{"compound": "Li2SnTeO6", "space_group": "#146", "expt.": "Li2SnTeO6 (Pnn2): volume = 10.89 Å³/atom (diffraction)", "method": "r²SCAN+rVV10", "volume [Å³ per atom]": 10.2}
{"compound": "Ta3Mo3N4", "space_group": "#99", "method": "r²SCAN+rVV10", "bulk modulus [GPa]": 338}
{"compound": "CsLiPt8Cd2In13", "space_group": "#129", "method": "r2SCAN", "magnetic moment [μB per atom]": 0.00}
{"compound": "In6AsP5", "space_group": "#21", "method": "G₀W₀@r²SCAN (with r²SCAN's spin-orbit coupling added)", "theoretical least direct gap by G0W0 with spin-orbit coupling [eV]": 1.20, "theoretical excess of the least direct gap over the band gap by G0W0 with spin-orbit coupling [eV]": 0.00}